| crystal | space group | system | theory | atomic volume [Å³/atom] | experimental value |
|---|---|---|---|---|---|
| cubic LaN2 | Fm-3m | - | rSCAN | 16.5 | - |
| cubic ordered K0.75Na0.25Br | Pm-3m | - | DFT (PBEsol) | 33.3 | - |
| C15 CaNi2 | Fd-3m | - | DFT (PBEsol) | 14.7 | - |
| beta-LiAl | Fd-3m | - | r2SCAN meta-GGA | 16.0 | - |
| alpha-aluminum fluoride | - | - | BLYP | 12.2 | volume = 10.92 Å³/atom (diffraction) |
| cubic AuZn2 | Fm-3m | - | DFT (PBEsol) | 17.9 | - |
| C15 LaRh2 | - | - | DFT (PBEsol) | 18.1 | volume = 18.63 Å³/atom (diffraction) |
| B2 ScRu | - | +1% (001) biaxial strain | r2SCAN meta-GGA | 16.5 | unstrained ScRu (Pm-3m): volume = 16.43 Å³/atom (diffraction) |
| AlB2-type zirconium diboride | P6/mmm | - | DFT (PBE) | 10.3 | volume = 10.18 Å³/atom (diffraction) |
| Zr2RuSi | P63/mmc | - | DFT (PBEsol) | 18.3 | - |
| trigonal IrCuAl | P3m1 | - | DFT (PBEsol) | 13.4 | - |
| cubic lithium iodide | Fm-3m | +2% [001] uniaxial strain | DFT (PBE) | 27.9 | unstrained LiI (Fm-3m): volume = 27.00 Å³/atom (diffraction) |
| hexagonal diamond tin | - | - | revTPSS | 35.2 | Sn (I41/amd): volume = 27.06 Å³/atom (298 K, diffraction) |
| cubic Ta3AlC | Pm-3m | - | LAK | 16.0 | - |
| tetragonal Al2BP3 | I-4m2 | +0.5% [100] uniaxial strain | DFT (PBEsol) | 17.3 | - |
| K8TeSe3 | Pm-3m | - | PET-OMAD-S (machine-learned potential) | 38.5 | - |
| hcp Ag | P63/mmc | - | CHGNet 0.3.0 (machine-learned potential) | 18.0 | volume = 17.81 Å³/atom (diffraction) |
| K2NiF4-type barium orthostannate | - | +1.6% [001] uniaxial strain | PET-OMat-S (machine-learned potential) | 17.2 | unstrained Ba2SnO4 (I4/mmm): volume = 16.17 Å³/atom (diffraction) |
| double perovskite barium magnesium tungstate | - | - | DFT-LDA | 12.8 | volume = 13.35 Å³/atom (diffraction) |
| cubic niobium carbide | - | - | DFT (PBEsol) | 11.0 | volume = 11.16 Å³/atom (diffraction) |
| face-centered cubic lithium | - | +1.2% (110) biaxial strain | SevenNet-l3i5 (machine-learned potential) | 20.4 | unstrained Li (Fm-3m): volume = 21.35 Å³/atom (diffraction) |
| pyrite-type osmium disulfide | Pa-3 | - | DFT (PBEsol) | 14.7 | volume = 14.79 Å³/atom (diffraction) |
| zincite (zinc oxide) | - | +0.8% (0001) biaxial strain | DFT (PBEsol) | 12.0 | unstrained ZnO (P63mc): volume = 11.90 Å³/atom (293 K, diffraction) |
| cubic zinc telluride | - | at 4 GPa | bond-order (force field) | 25.9 | ZnTe (F-43m) at ambient pressure: volume = 28.22 Å³/atom (diffraction) |
| zinc-blende gallium arsenide | - | +1.5% [001] uniaxial strain | Tersoff (force field) | 22.7 | unstrained GaAs (F-43m): volume = 22.59 Å³/atom (diffraction) |
| fluorite-type cobalt disilicide | - | at 2 GPa | GFN1-xTB (tight binding) | 13.5 | CoSi2 (Fm-3m) at ambient pressure: volume = 12.87 Å³/atom (diffraction) |
| tetragonal ordered Mg0.5Cd0.5S | P-4m2 | +2% (001) biaxial strain | DFT (PBEsol) | 23.8 | - |
| rhombohedral HfTiC | R3m | - | r2SCAN meta-GGA | 14.7 | - |
| GaAlP2 | R3m | - | r2SCAN meta-GGA | 20.4 | - |
| cubic Li2AuIn | F-43m | - | DFT (PBEsol) | 16.6 | volume = 16.90 Å³/atom (diffraction) |
| antifluorite lithium selenide | - | -2% [111] uniaxial strain | DFT (PBEsol) | 17.4 | unstrained Li2Se (Fm-3m): volume = 18.05 Å³/atom (diffraction) |
| purple plague (AuAl2) | - | -1% (001) biaxial strain | SevenNet-l3i5 (machine-learned potential) | 18.5 | unstrained AuAl2 (Fm-3m): volume = 18.00 Å³/atom (diffraction) |